## Sc2SbSe [Pmmn], (001) surface, 13.8 Å film
DFT (PBEsol) results
average DOS within approximately ±0.2 eV of the Fermi level: 0.544 states/eV per atom

## Zn2GeSe4 [I-42d, No. 122]
PET-OMAD-S (machine-learned potential) results
B0: 36 GPa

## MnTlCs2Cl6 [Fm-3m, No. 225], neutral chlorine vacancy, periodic cell with 40 atoms
DFT (PBEsol) results
average DOS within approximately ±0.4 eV of the Fermi level: 0.156 states/eV per atom
spin polarization P close to the Fermi level: 99.98 %
total spin magnetic moment of the cell: 17 μ_B
highest spin magnetic moment among all atomic sites: 3.973 μ_B

## (100) Al2Zn2Ca surface [I4/mmm, No. 139], thickness t = 6.1 Å
DFT (PBEsol) results
average DOS within approximately ±0.2 eV of the Fermi level: 0.591 states/eV per atom

## CsAgSnCl6 [P312]
HSE06 hybrid DFT results
calculated energy gap: 3.20 eV

## Al5V, (10-10) thin film, ~13 Å slab cut parallel to {11-20} of the hexagonal parent structure, with Tl occupying the outermost Al sites
DFT (PBEsol) results
magnetization M: 0.13 μ_B/atom

## ordered ZnS0.5Se0.5 [Cm, No. 8], chlorine-on-sulfur substitution (site 1 of 3), 1/9 substitution
rev-vdW-DF2 results
calculated maximum bandgap in the neighbourhood of the Fermi energy: 1.073 eV
calculated HOMO-LUMO energy gap ΔEHL: 0.000 eV

## HfSc4Mg3 [P4/mmm, No. 123], neutral scandium vacancy (next to 8 Mg and 4 Sc), 32-site supercell, all Δμ = 0 relative to the elemental phases
HSE06 hybrid DFT results
remark: doubtful: it includes the strain energy of another functional's geometry
formation energy E_f: 1.43 eV

## Co3Ru [P-6m2, No. 187]
MACE-MPA-0 (machine-learned potential) results
volume per atom: 11.8 Å³/atom

## Pd3Ta [P63/mmc, No. 194]
DFT (PBEsol) results
ΔHf: -0.49 eV/atom
experimental value: Pd3Ta (I4/mmm): formation enthalpy = -144.4 kJ/mol (direct synthesis calorimetry at 1473 K)

## TiNb2Sn [F-43m], (110) surface, 7.0 Å film
WC results
calculated energy gap: 0.00 eV

## AlK3O3 [C2/m, No. 12], neutral potassium vacancy (site 2 of 3), periodic cell with 28 atoms
r2SCAN meta-GGA results
avg. 1NN radial relaxation around the defect (+ outward, − inward): 0.167 Å
max. displacement of host atoms: 0.318 Å

## Al2Cs2P2S [C2/m, No. 12]
SevenNet-l3i5 (machine-learned potential) results
lowest optical phonon frequency at Γ (imaginary shown as negative): 44.98 cm^-1

## Zn5AgSc4 [P4/mmm, No. 123], neutral scandium-on-zinc antisite (site 3 of 3), 40-site supercell, all Δμ = 0 relative to the elemental phases
PET-OMAD-S (machine-learned potential) results
formation energy E_f: 1.53 eV

## Y5SnTe4 [I4/m], neutral Y vacancy (next to 1 Sn and 5 Te), 30-atom cell, from the pure elements
DFT (PBEsol) results
formation energy E_f: 1.33 eV

## Ga7InAsP7 [Pmm2, No. 25], dopants on nearby sites
r2SCAN+D3(BJ)-ATM+SOC results
remark: doubtful: it includes the strain energy of another functional's geometry
pair binding energy (negative = bound): -0.001 eV

## (110) niobium(III) nitride surface [I41md, No. 109], thickness t = 6.1 Å
DFT (PBEsol) results
surface energy γ: 3.10 J/m2

## NiNbO4 [I41md], neutral Nb vacancy, 36-atom cell
optB88-vdW results
total spin magnetic moment of the cell: 6.991 μ_B
highest spin magnetic moment among all atomic sites: 0.854 μ_B

## AlCu2Ti [Fm-3m, No. 225], palladium-on-copper substitution, 1/16 substitution
r2SCAN-L results
remark: doubtful: it includes the strain energy of another functional's geometry
substitutional energy: -0.94 eV

## L12 Pd3Fe, tungsten-on-iron substitution, 1/8 substitution
SevenNet-0 (machine-learned potential) results
substitutional energy: 0.20 eV

## Ni2SnSb [Pmmn], (001) surface, 13.5 Å film
HISS+SOC results
remark: doubtful
E_vac − EF: 4.49 eV

## Mg2PtSn [P63/mmc], (11-20) surface, 11.5 Å film
r2SCAN meta-GGA results
remark: doubtful
average DOS within approximately ±0.2 eV of the Fermi level: 0.221 states/eV per atom

## Ti2WO6, (10-10) thin film, ~13 Å thick, indexed on the ordered crystal's axes, outermost Ti replaced by Nb
HISS results
calculated energy gap: 0.00 eV

## (001) La2Mg2Sb2N surface [I4/mmm, No. 139], thickness t = 8.0 Å
r2SCAN meta-GGA results
average distance from each atom to its closest neighbor: 2.547 Å
slab thickness between the outermost nuclei: 4.739 Å
closest atom–atom distance: 2.290 Å